HoAg2In (Fm-3m): theory against experiment

### Volume
| source | value | notes |
|---|---|---|
| r²SCAN | 20.68 Å³/atom | calculated |
| experiment | 20.47 Å³/atom | diffraction |

### Lattice constant a
| source | value | notes |
|---|---|---|
| GGA-PBEsol | 6.902 Å | calculated |
| experiment | 6.893 Å | diffraction |